raspite (PbWO$_{4}$) (space group P2$_{1}$/c) was studied in r2SCAN, where its mean atomic volume equals 15.2 Å³/atom. As measured, PbWO4 (P21/c) has a volume of 14.89 Å³/atom (diffraction).